Computed values

* AgAu6Sr2Zn in C2/m, monoclinic: HSE06 hybrid DFT D(E) averaged from about 0.4 eV below to about 0.4 eV above EF 0.310 states/eV per atom
* C5Hf2Nb2Ti in R3m, rhombohedral, neutral hafnium vacancy (VHf) (site 2 of 2), 40-atom supercell: r²SCAN+SOC D(E) averaged from about 0.4 eV below to about 0.4 eV above EF 0.225 states/eV per atom
* Ag3Pt2Sc3 in P31m, trigonal, neutral silver-on-platinum antisite defect (AgPt), 24-atom supercell: r2SCAN meta-GGA D(E) averaged from about 0.4 eV below to about 0.4 eV above EF 0.568 states/eV per atom
* Ca2Cu3Ge4Zn in P-4m2, tetragonal: HISS D(E) averaged from about 0.4 eV below to about 0.4 eV above EF 0.259 states/eV per atom
* D0c AlPt3, nickel-for-aluminum substitution (NiAl), Ni doping level: 25%: HISS D(E) averaged from about 0.4 eV below to about 0.4 eV above EF 0.385 states/eV per atom, degree of spin polarisation around EF -11.98 %, cell spin magnetic moment 1.154 μB, maximum spin magnetic moment on a single atom 0.983 μB
* Fe2MnNi5Pd4 in P4mm, tetragonal, neutral nickel-on-iron antisite defect (NiFe) (next to 4 Ni and 8 Pd), 48-atom supercell: DFT (PBEsol) D(E) averaged from about 0.4 eV below to about 0.4 eV above EF 0.926 states/eV per atom, degree of spin polarisation around EF -36.63 %, cell spin magnetic moment 53.61 μB, maximum spin magnetic moment on a single atom 3.499 μB
* Mo4N5Ta in Amm2, orthorhombic, neutral molybdenum vacancy (VMo) (site 4 of 4), 50-atom supercell: DFT (PBEsol) D(E) averaged from about 0.4 eV below to about 0.4 eV above EF 0.432 states/eV per atom
* CFe2LaSi2Y in Cm, monoclinic: r2SCAN meta-GGA D(E) averaged from about 0.4 eV below to about 0.4 eV above EF 0.465 states/eV per atom, shear modulus (VRH average) 66.13 GPa, Hill-averaged Young's modulus 164.1 GPa, ΔH_mix relative to Y2Fe2CSi2 (C2/m) and La2Fe2CSi2 (C2/m) 29.92 meV atom⁻¹, Hill-averaged Poisson ratio 0.241, speed of sound (longitudinal, polycrystalline) 5.757 km/s
* Ag8Ba3Ga3 in P-1, triclinic: r²SCAN+SOC D(E) averaged from about 0.4 eV below to about 0.4 eV above EF 0.476 states/eV per atom
* Fe2P in Pnma: rMS-RPBEl D(E) averaged from about 0.4 eV below to about 0.4 eV above EF 0.800 states/eV per atom, degree of spin polarisation around EF 2.59 %, maximum spin magnetic moment on a single atom 1.578 μB; vs observed: Fe2P (P-62m): ordered moment = 1.7 μB (single crystal, for Fe, 77 K, polarized neutron diffraction at liquid-nitrogen temperature)
* CdBiSb in P1, neutral Cd vacancy (site 2 of 2), 36-atom cell: r2SCAN meta-GGA D(E) averaged from about 0.4 eV below to about 0.4 eV above EF 0.355 states/eV per atom
* Pd4Sc5Si6 in C2/m, monoclinic, tungsten-for-scandium substitution (WSc) (12-fold site), 1 of 10 replaced: r2SCAN meta-GGA D(E) averaged from about 0.4 eV below to about 0.4 eV above EF 0.383 states/eV per atom
* Zr2W2C3 in R-3m, Mo substituting for W, 1 in 8: r2SCAN meta-GGA D(E) averaged from about 0.4 eV below to about 0.4 eV above EF 0.302 states/eV per atom
* BaGaZn3 in I4mm, tetragonal: DFT-LDA D(E) averaged from about 0.4 eV below to about 0.4 eV above EF 0.541 states/eV per atom
* AgIn2Sr in Cmcm, orthorhombic, neutral indium vacancy (VIn), 32-atom supercell: r2SCAN meta-GGA D(E) averaged from about 0.4 eV below to about 0.4 eV above EF 0.388 states/eV per atom
* Ta2W4Mo in R-3m, neutral W vacancy (next to 3 Mo, 4 Ta and 7 W), 28-atom cell: DFT (PBEsol) D(E) averaged from about 0.4 eV below to about 0.4 eV above EF 0.551 states/eV per atom
* CaRhZn in Pnma: DFT-LDA D(E) averaged from about 0.4 eV below to about 0.4 eV above EF 0.433 states/eV per atom
* CaMg2Rh in Cmcm, orthorhombic, neutral rhodium-on-magnesium antisite defect (RhMg), 32-atom supercell: HSE06 hybrid DFT D(E) averaged from about 0.4 eV below to about 0.4 eV above EF 0.428 states/eV per atom
* Bi2CuIn2 in C2/c, monoclinic: r2SCAN meta-GGA D(E) averaged from about 0.4 eV below to about 0.4 eV above EF 0.379 states/eV per atom
* PtPdAgGa in P4mm, Pb substituting for Ga, 1 in 8: DFT (PBEsol) D(E) averaged from about 0.4 eV below to about 0.4 eV above EF 0.285 states/eV per atom
* B7N5P2 in R3m, rhombohedral: r²SCAN+D4 D(E) averaged from about 0.4 eV below to about 0.4 eV above EF 0.052 states/eV per atom
* Ti4AuGa3 in P4/mmm: DFT (PBEsol) D(E) averaged from about 0.4 eV below to about 0.4 eV above EF 0.782 states/eV per atom
* Ni3Ti5 in P4/mmm, tetragonal: HSE06 hybrid DFT D(E) averaged from about 0.4 eV below to about 0.4 eV above EF 0.638 states/eV per atom
* Ga2Mg in I4/mmm, tetragonal, indium-for-magnesium substitution (InMg), 1 of 9 replaced: DFT-LDA D(E) averaged from about 0.4 eV below to about 0.4 eV above EF 0.402 states/eV per atom
* Pt8Ti in I4/mmm, tetragonal, lithium-for-platinum substitution (LiPt) (next to 11 Pt and 1 Ti), Li doping level: 6.25%: HSE06 hybrid DFT D(E) averaged from about 0.4 eV below to about 0.4 eV above EF 0.543 states/eV per atom
* AlB2-type yttrium diboride, vanadium-for-yttrium substitution, 1 of 8 replaced: HSE06 hybrid DFT D(E) averaged from about 0.4 eV below to about 0.4 eV above EF 0.214 states/eV per atom
* AgIn2MnSe4 in I-42m, tetragonal: DFT (PBEsol) D(E) averaged from about 0.4 eV below to about 0.4 eV above EF 0.317 states/eV per atom, degree of spin polarisation around EF -51.92 %, maximum spin magnetic moment on a single atom 3.922 μB
* 6R-tantalum diselenide, sulfur-for-selenium substitution (SSe) (site 2 of 4), 1 of 16 replaced: r²SCAN+D3(BJ) D(E) averaged from about 0.4 eV below to about 0.4 eV above EF 0.489 states/eV per atom
* CoNi2Sb in P4/mmm, tetragonal: r²SCAN+SOC D(E) averaged from about 0.4 eV below to about 0.4 eV above EF 0.837 states/eV per atom
* MgPd3Sc2 in P4/mmm, tetragonal, neutral scandium vacancy (VSc), 24-atom supercell: r²SCAN+rVV10 D(E) averaged from about 0.4 eV below to about 0.4 eV above EF 0.524 states/eV per atom
* MoS4Ta in Amm2, orthorhombic: DFT-LDA D(E) averaged from about 0.4 eV below to about 0.4 eV above EF 0.351 states/eV per atom
* molybdenum diphosphide in Cmc2_1, orthorhombic, arsenic-for-phosphorus substitution (AsP) (5-fold site), As doping level: 4.17%: DFT (PBEsol) D(E) averaged from about 0.4 eV below to about 0.4 eV above EF 0.176 states/eV per atom